Calculated properties

ZrNi2Cu in I4/mmm was studied in DFT (PBEsol), where its Debye characteristic temperature from elastic data equals 397.6 K.
A neutral Hf vacancy (12-fold site) in Hf3PTe3 in P21/m (28-atom cell) was studied in r2SCAN meta-GGA, where its average displacement of first-nearest-neighbor atoms away from the defect site equals -0.044 angstrom and its maximum host-atom displacement Δr_max equals 0.141 angstrom.
CrRu3 in P-6m2, No. 187 was studied in r2SCAN meta-GGA, where its V/N equals 13.1 Å³ per atom.
CaMgAu2(11-20) in R-3m, No. 166 (9.3 Å film) was studied in PET-MAD-S 1.6 (machine-learned potential), where its specific surface energy equals 0.89 J/m2.
Within DFT (PBEsol), ordered LaP0.8As0.2(010) in Immm, No. 71 (12.0 Å film) is found to have a workfunction of 3.71 eV.
Within r2SCAN+D3(BJ), an isolated sheet of NaCN4H3O in Pmma, No. 51 (1 layer) is found to have a cleavage energy Ecl of 0.93 J/m2.
Within r2SCAN meta-GGA, PbFe2HfO6 in Amm2, No. 38 (remark: not the ground state) is found to have a maximum local spin moment of 3.834 μ_B.
U2Fe2Sn(100) in P4/mbm, No. 127 (10.8 Å film) was studied in r2SCAN meta-GGA, where its density of states within about 0.2 eV of the Fermi energy equals 1.379 states/eV per atom.
Within DFT (PBEsol), Cd at the Bi position in Cs3Bi2Cl9 in P321, No. 150 (1 in 4) is found to have a substitutional energy of 1.47 eV.
V3C2 in P4/mbm was studied in r2SCAN meta-GGA, where its calculated density equals 6.368 g cm⁻³, its avg. NN distance rNN equals 2.134 angstrom, its unit-cell edge length a equals 5.621 angstrom, its unit-cell edge length c equals 2.919 angstrom and its average distance from V to its 4 nearest neighbors equals 2.175 angstrom.
ZrHf2Se6 in P-31m, No. 162 was studied in rev-vdW-DF2, where its E_form equals -1.35 eV/atom.
Within r2SCAN meta-GGA, a neutral Ge monovacancy (next to 1 C) in Ge3SiC in C2/m, No. 12 (30-atom cell) is found to have a density of states within about 0.4 eV of the Fermi energy of 0.190 states/eV per atom.
Measurements on YbZn2As2 (P-3m1) find a = 4.16 Å (powder, Guinier X-ray diffraction). YbZn2As2 in P-3m1 was studied in r2SCAN meta-GGA, where its unit-cell edge length a equals 4.155 angstrom and its unit-cell edge length c equals 6.815 angstrom.
Within WC, AlInO2 in I4mm is found to have a V/N of 15.0 Å³ per atom.
PbFCl-type EuOCl in P4/nmm, No. 129 was studied in mBEEF, where its density of states within about 0.4 eV of the Fermi energy equals 0.932 states/eV per atom, its spin polarization near the Fermi level equals 99.84 % and its maximum local spin moment equals 6.155 μ_B.
Within WC, Fe4PdPtB4 in P4/m, No. 83 is found to have a net magnetic moment μ of 0.82 μ_B/atom.
Within AM05, Zn substituting for Au (14-fold site) in Mg4Au3As in R-3m (1 in 12) is found to have a density of states within about 0.4 eV of the Fermi energy of 0.279 states/eV per atom.
Within DFT (PBEsol), a neutral N vacancy (site 5 of 6) in Cr3HfTi2N6 in P3m1 (48-atom cell) is found to have a density of states within about 0.4 eV of the Fermi energy of 0.471 states/eV per atom, a spin polarization near the Fermi level of 17.91 %, a cell spin magnetic moment of 24.68 μ_B and a maximum local spin moment of 2.126 μ_B.
Within DD-RSH-CAM, I at the Se position (site 2 of 3) in α-As2Se3 (1 in 24) is found to have a theoretical E_LUMO − E_HOMO of 1.010 eV, a cell spin magnetic moment of 1 μ_B and a maximum local spin moment of 0.339 μ_B.
Ta2Nb4As3P3 in Imm2 was studied in DFT-LDA, where its density of states within about 0.4 eV of the Fermi energy equals 0.259 states/eV per atom.
Hf6Zr2CN7 in Pmmm, No. 47 was studied in DFT (PBEsol), where its density of states within about 0.4 eV of the Fermi energy equals 0.274 states/eV per atom.
Within MS1, a neutral Bi self-interstitial in YRh2Bi2 in Pmmn, No. 59 (30-atom cell) is found to have a density of states within about 0.4 eV of the Fermi energy of 0.525 states/eV per atom.
Within HSE03, Y2Rh2Zn in Immm, No. 71 is found to have a density of states within about 0.2 eV of the Fermi energy of 0.440 states/eV per atom.
LaAgOSe(100) in P4/nmm, No. 129 (10.2 Å film) was studied in HSE06 hybrid DFT, where its ionization potential equals 4.09 eV.